CuBiSF₂ (space group Cmcm), neutral Cu_{Bi}, simulation box of 30 atoms by DD-r2SCANH+SOC (remark: doubtful) → computed maximum bandgap in the neighbourhood of the Fermi energy 1.382 eV
wurtzite ZnO (space group P6₃mc), Rh_{Zn}, substitution level 1/18 by DFT-HSE06 → computed maximum bandgap in the neighbourhood of the Fermi energy 1.843 eV, computed occupied-unoccupied gap 1.843 eV, net magnetic moment of the simulation cell (spin only) 3 Bohr magnetons, maximum site-projected spin moment 2.260 Bohr magnetons; vs observed: undoped ZnO (wurtzite, P63mc): band gap 3.4 eV (300 K)
YMnGeO₅ (space group P-1), In_{Ge}, substitution level 1/4 by DD-r2SCANH → computed maximum bandgap in the neighbourhood of the Fermi energy 2.999 eV, computed occupied-unoccupied gap 2.999 eV, net magnetic moment of the simulation cell (spin only) 1 Bohr magnetons, maximum site-projected spin moment 3.477 Bohr magnetons
Ga₄Al₃Sb₇ (space group P1), neutral V_{Al} (site 1 of 2), simulation box of 28 atoms by DFT-HSE06 → computed maximum bandgap in the neighbourhood of the Fermi energy 0.844 eV, computed occupied-unoccupied gap 0.000 eV
Ca₂NI (space group P6₃/mmc) by DFT-HSE06 → computed maximum bandgap in the neighbourhood of the Fermi energy 3.438 eV, computed occupied-unoccupied gap 3.438 eV
GeSe₂ (space group I-42d), I_{Se}, substitution level 1/32 by DFT (LDA) (remark: doubtful: the moment doesn't fit the electron count, so bands are partly filled on this k-mesh) → computed maximum bandgap in the neighbourhood of the Fermi energy 1.052 eV, computed occupied-unoccupied gap 0.000 eV; vs observed: undoped GeSe2 (amorphous): optical gap 2.2 eV (optical absorption)
Hf5S6Se2Te2 (space group Cm), Lu substituting for Hf (next to 4 S, 1 Se and 1 Te), 1 in 10 by HSE06+D3(BJ) → computed maximum bandgap in the neighbourhood of the Fermi energy 0.301 eV, computed occupied-unoccupied gap 0.000 eV
2H-WS2 (space group P63/mmc) by HSE06+D3(BJ) → computed maximum bandgap in the neighbourhood of the Fermi energy 1.534 eV, computed occupied-unoccupied gap 1.534 eV; vs observed: band gap 1.4 eV (layered van der Waals crystal, 300 K, ionic liquid-gated ambipolar transistor transfer curves)
In₄GaB₂As₇ (space group Imm2) by DFT-HSE06 → computed maximum bandgap in the neighbourhood of the Fermi energy 0.438 eV, computed occupied-unoccupied gap 0.438 eV
La₂ZrTiO₇ (space group Imma), neutral La_{Ti}, simulation box of 44 atoms by r2SCANh → computed maximum bandgap in the neighbourhood of the Fermi energy 3.575 eV, computed occupied-unoccupied gap 0.629 eV, net magnetic moment of the simulation cell (spin only) 1 Bohr magnetons, maximum site-projected spin moment 0.346 Bohr magnetons
Lu₂Te₃ (space group R-3) by DFT-PBEsol → computed maximum bandgap in the neighbourhood of the Fermi energy 0.653 eV, computed occupied-unoccupied gap 0.653 eV
Zn₄SSeTe₂ (space group R3m), Sb_{Zn} (next to 3 S and 1 Te), substitution level 1/16 by HISS → computed maximum bandgap in the neighbourhood of the Fermi energy 1.004 eV, computed occupied-unoccupied gap 1.004 eV, net magnetic moment of the simulation cell (spin only) 1 Bohr magnetons, maximum site-projected spin moment 0.352 Bohr magnetons
CdGeP₂ chalcopyrite, Pd_{Ge}, with 6.25% palladium by r2SCANh → computed maximum bandgap in the neighbourhood of the Fermi energy 0.665 eV, net magnetic moment of the simulation cell (spin only) 2 Bohr magnetons, maximum site-projected spin moment 0.493 Bohr magnetons; vs observed: CdGeP2 (chalcopyrite, I-42d): band gap 1.72 eV (300 K, direct, undoped)
AuGaSe₂ (space group P4₂/m), neutral V_{Ga}, simulation box of 32 atoms by DFT-r2SCAN → computed maximum bandgap in the neighbourhood of the Fermi energy 1.165 eV, computed occupied-unoccupied gap 0.000 eV
RbK3Au2Sb2 (space group Pm) by DFT-r2SCAN → computed maximum bandgap in the neighbourhood of the Fermi energy 1.202 eV, computed occupied-unoccupied gap 1.202 eV
Ba₂PdSe (space group R-3m), neutral Pd_{Se}, simulation box of 28 atoms by DFT-PBEsol → computed maximum bandgap in the neighbourhood of the Fermi energy 0.784 eV, computed occupied-unoccupied gap 0.784 eV
YAgS₂ (space group C2/m) by DFT-HSE06 → computed maximum bandgap in the neighbourhood of the Fermi energy 3.041 eV, computed occupied-unoccupied gap 3.041 eV
KDP-type H₆AsNO₄, P_{N}, substitution level 1/4 by DFT-HSE06 → computed maximum bandgap in the neighbourhood of the Fermi energy 6.145 eV, computed occupied-unoccupied gap 6.145 eV
MgPb₂S₂Se (space group P-3m1), neutral Se_{Pb}, simulation box of 24 atoms by DFT-HSE06 → computed maximum bandgap in the neighbourhood of the Fermi energy 1.021 eV, computed occupied-unoccupied gap 1.021 eV
Ga3Al3P4As2 (space group Cm) by DD-r2SCANH → computed maximum bandgap in the neighbourhood of the Fermi energy 2.291 eV, computed occupied-unoccupied gap 2.291 eV
Ge₃Si₇ (space group I-4m2) by HSEsol → computed maximum bandgap in the neighbourhood of the Fermi energy 0.893 eV, computed occupied-unoccupied gap 0.893 eV; vs observed: Si0.7Ge0.3 (alloy, amorphous): optical gap 1.55 eV (film, hydrogenated (a-Si1-xGex:H), glow discharge)
Ag3PSe4 (space group Pmn21), Au substituting for Ag (site 1 of 2), 16.7% Au by DD-PBE0 → computed maximum bandgap in the neighbourhood of the Fermi energy 1.061 eV, computed occupied-unoccupied gap 1.061 eV
ZnGePAs (space group Cc) by DFT-HSE06 → computed maximum bandgap in the neighbourhood of the Fermi energy 1.629 eV, computed occupied-unoccupied gap 1.629 eV
ScI₃, freestanding sheet by N12-SX → computed maximum bandgap in the neighbourhood of the Fermi energy 3.267 eV, computed occupied-unoccupied gap 3.267 eV